DFT results

Formula; Space group; Case; Theory; Remark; Result; measured
3R-S₂W; -; -; PBE+D3(BJ); without LO-TO splitting; top zone-centre optical mode 433 cm-1; S2W (P63/mmc): highest zone-centre phonon = 438 cm⁻¹ (at 300 K, by infrared reflectance, on a pressed pellet)
InRbS₂; I4̄2d, no. 122; under 4.5 GPa; LDA; -; volume 25 Å³ per atom; InRbS2 (C2/c) at ambient pressure: volume = 29.33 Å³/atom (diffraction)
GeSi3O8; C2/m; -1.5% biaxial strain in the (100) plane; GGA-PBEsol; -; "a-axis lattice constant 8.616 angstrom; unit cell dimension b 5.392 angstrom; c 4.192 angstrom; density 4.859 g/cc; mean nearest-neighbor separation 1.765 angstrom; d_min(Si–first shell) 1.751 angstrom"; -
Ti2SeS; Pmm2; +3.6% biaxial strain in the (010) plane, other dimensions held; GGA-PBE; doubtful; density of states within about 0.2 eV of the Fermi energy 0.263 states/eV per atom; -
N₂SnZn; P6̄m2, no. 187; keeping the ZnGeN₂ lattice; LDA; -; density of states within about 0.2 eV of the Fermi energy 0.201 states/eV per atom; -
Lu2CoIn3; P63/mmc; +2.4% uniaxial strain along [0001]; GGA-PBEsol; -; "density of states within about 0.4 eV of the Fermi energy 0.695 states/eV per atom; spin polarization ratio near the Fermi energy 1.30 %; maximum site-projected spin moment 0.278 Bohr magnetons; E_strain 5.311 meV/atom; uniaxial normal stress (compression negative) 3.472 GPa"; -
AgCo; R3̄m, no. 166; under 9 GPa; EAM (force field); -; volume 14 Å³ per atom; -
ordered MoSe₁.₅Te₀.₅; P3m1, no. 156; P3m1-type order, 24% pairs of dissimilar atoms; LDA; -; computed electronic band gap 0.5 eV; MoSe1.5Te0.5 (alloy, P63/mmc): optical gap = 1.42 eV (1 layer, photoluminescence peak)
Al₇AsP₆; Cm, no. 8; -; PET-MAD-S 1.6 (machine-learned potential); -; bulk modulus B 78 GPa; -
Sn2ZnO3; Immm; -; MACE-MPA-0 (machine-learned potential); -; volume 17 Å³ per atom; -
ordered In₀.₅Ga₀.₅N; P3m1, no. 156; uniaxially strained by -3% along [112̄0], zero transverse strain; GFN1-xTB (tight binding); -; "E_strain 6.028 meV/atom; uniaxial normal stress (compression negative) -4.399 GPa"; -
TaW2Nb2; I4/mmm; -; r²SCAN; -; density of states within about 0.2 eV of the Fermi energy 0.840 states/eV per atom; -